At the PET-OMAD-S (machine-learned potential) level, TiPtSi [F-43m] shows a bulk modulus of 179 GPa.
At the PBE0@PBE level, potassium bromide [Fm-3m] (constrained to the KCl lattice) shows a computed smallest direct gap of 6.884 eV. In the lab, unstrained KBr (rock-salt, Fm-3m) shows a band gap of 7.5 eV (approximate).
According to PBE+D4, magnesium monoxide [Fm-3m] has a volume of 9 Å³ per atom. As measured, MgO (Fm-3m) has a volume of 9.34 Å³/atom (diffraction).
According to PBEsol, NiAgRu2 [I4/mmm] has a resistivity times mean free path, ρλ (mean over directions) of 5.791 10⁻¹⁶ Ω m², a resistivity times mean free path, ρλ (in the basal plane) of 5.062 10⁻¹⁶ Ω m², a resistivity times mean free path, ρλ (along c) of 8.133 10⁻¹⁶ Ω m², a Poisson's ratio (Hill average) of 0.349, a longitudinal speed of sound in a polycrystal of 5.548 km/s and a transverse speed of sound in a polycrystal of 2.671 km/s.
According to PET-OMAD-S (machine-learned potential), Zr2TiC3 [I4/mmm] has a volume of 12 Å³ per atom.
According to LDA, NaN3 [R-3m] has a lowest optical phonon at the zone centre (negative if imaginary) of 140.7 cm⁻¹.
At the PBEsol level, HfTi2B6 [R-3m] shows a bulk modulus of 263 GPa.
At the PBE+D3(BJ) level, wurtzite cadmium monosulfide [P6_3mc] ((0001) biaxial strain, ε = +1.5%) shows a volume of 25 Å³ per atom. Experimentally, unstrained CdS (P63mc) has a volume of 25.12 Å³/atom (diffraction).